When trigonal As1 Ga2 N1 [P3m1] (at 2 gigapascals) is calculated with r2SCAN, the electronic density of states near the Fermi level (within about 0.4 eV) is 0.264 states/eV per atom.
When rhombohedral Ge2 O6 Sn1 Zr1 [R3m] (ε_biax = +2% in the (10-10) plane, all other strains zero) is calculated with PBEsol, the nearest-neighbor distance averaged over all atoms is 2.009 angstrom, the minimum first-shell distance around O is 1.999 angstrom and the first-shell O bond distance (max.) is 2.229 angstrom.
We ran PBE0@PBE on wurtzite InP [P63mc] and found that its computed VBM–CBM gap is 2.26 eV. In the lab, InP (P63mc) shows a band gap of 1.42 eV (nanostructure, 300 K, photoluminescence).
We ran PBE on orthorhombic Si2 W1 Zr1 [Pmmm] and found that its electronic density of states near the Fermi level (within about 0.2 eV) is 0.552 states/eV per atom and its ⟨vF⟩ is 5.451 10⁵ m/s.
When Na6PBi [P-6m2] (+2.25% biaxial strain in the (0001) plane) is calculated with PBEsol, the cell parameter a is 5.299 angstrom, the c-axis length is 9.166 angstrom, the crystallographic density Dx is 2.816 g/cm^3, the nearest-neighbor distance averaged over all atoms is 2.966 angstrom, the minimum first-shell distance around Bi is 3.059 angstrom and the first-shell Bi bond distance (max.) is 3.493 angstrom.
When Ge3SiO8 [C2] is calculated with PET-MAD-S 1.6+D3(BJ) (machine-learned potential), the mean atomic volume is 14.0 Å3/atom.
When tetragonal ordered MgS0.5Se0.5 [P-4m2] (biaxially strained by -1% in the (001) plane) is calculated with PBEsol, the frequency of the lowest Γ-point optical mode (negative values denote imaginary frequencies) is 93.66 cm^-1, the mean high-frequency relative permittivity is 4.465, the long-wavelength refractive index n∞ averaged over polarisation directions is 2.113 and the ne − no is 0.005.
When tetragonal La4310 is calculated with PBE+U, the magnetization M is 0.23 μ_B/atom.
When orthorhombic ordered W0.25Mo0.75Te2 [Pmm2] is calculated with LAK (remark: doubtful: it includes the strain energy of another functional's geometry), the heat of formation is -0.15 eV per atom.
When trigonal C1 Ge1 Pb1 Se1 [P3m1] is calculated with RPBE, the electronic density of states near the Fermi level (within about 0.2 eV) is 0.354 states/eV per atom and the ⟨vF⟩ is 8.125 10⁵ m/s.
When tetragonal O6 Pb1 Sr2 Ti1 [P4mm] is calculated with LDA (remark: doubtful: it relaxed to a cell whose proportions differ from the given one's by over 8%), the directional harmonic mean hole mass ⟨1/mh*⟩⁻¹ is 1.469 m_e.
When LiPbN [P42/mmc] (at 3 GPa) is calculated with PBE, the frequency of the lowest Γ-point optical mode (negative values denote imaginary frequencies) is -75.88 cm^-1.